DFT results

Calculations on cubic GaAgC (F-43m, #216) with PBEsol (remark: without LO-TO splitting) yield a top zone-centre optical mode of 163 cm-1.
With LDA, we obtain for trigonal ZrTe2 (P-3m1, #164) (under biaxial strain of +1% in the (0001) plane) (remark: without LO-TO splitting) a top zone-centre optical mode of 220 cm-1.
With PBEsol, we obtain for CdHgZnS3 (P3m1) (-3.6% biaxial strain in the (0001) plane) (remark: without LO-TO splitting) a top zone-centre optical mode of 340 cm-1.
Calculations on a sheet of WS2 (+0.75% biaxial strain in its plane) with PBEsol (remark: without LO-TO splitting) yield a top zone-centre optical mode of 435 cm-1.
Calculations on tetragonal LaReSbBi (I4/mmm, #139) with MACE-MPA-0 (machine-learned potential) (remark: without LO-TO splitting) yield a top zone-centre optical mode of 144 cm-1.
With PBEsol, we obtain for cubic ordered ZnSe0.75S0.25 (P-43m, #215) (remark: without LO-TO splitting) a top zone-centre optical mode of 289 cm-1.
With MACE-MPA-0+D3(BJ) (machine-learned potential), we obtain for antiperovskite SnCa3O (Pm-3m, #221) (under biaxial strain of +0.75% in the (001) plane) (remark: without LO-TO splitting) a top zone-centre optical mode of 296 cm-1.
Calculations on a sheet of PtSe2 (under an in-plane biaxial strain of -0.75%) with PBEsol (remark: without LO-TO splitting) yield a top zone-centre optical mode of 232 cm-1.
Calculations on tetragonal HfO2 (P42/nmc, #137) with PET-OMAD-S (machine-learned potential) (remark: without LO-TO splitting) yield a top zone-centre optical mode of 655 cm-1. When HfO2 (P21/c) is measured, the highest zone-centre phonon is 773 cm⁻¹ (Raman scattering).
Calculations on hexagonal-diamond Ge (P63/mmc) (-2.25% uniaxial strain along [11-20]) with Tersoff (force field) (remark: without LO-TO splitting) yield a top zone-centre optical mode of 343 cm-1. Measurements on unstrained Ge (4-layer polytype, P63/mmc) find a highest zone-centre phonon of 299 cm⁻¹ (powder, Raman).
With PBEsol, we obtain for rock-salt ScN (Fm-3m) (remark: without LO-TO splitting) a top zone-centre optical mode of 304 cm-1. In experiments on ScN (Fm-3m), the highest zone-centre phonon is 340.7 cm⁻¹ (film, spectroscopic ellipsometry).
With PET-MAD-S 1.6 (machine-learned potential), we obtain for tetragonal VTaO5 (I4mm, #107) (keeping the TaNbO5 lattice) (remark: without LO-TO splitting) a top zone-centre optical mode of 881 cm-1.